With DFT-PBE, we obtain for Ba2SbTaO6 in Fm-3m, no. 225 a calculated smallest direct gap of 1.703 eV.
Calculations on the magnesium zinc oxide MgZn2O3 in P-3m1, no. 164 (+4.5% biaxial (0001) strain at constant perpendicular cell length) with GW (G₀W₀@PBE) yield a calculated smallest direct gap of 2.771 eV. Experimentally, MgZn2O3 (alloy, P63mc) has a band gap of 3.99 eV (film, optical transmission).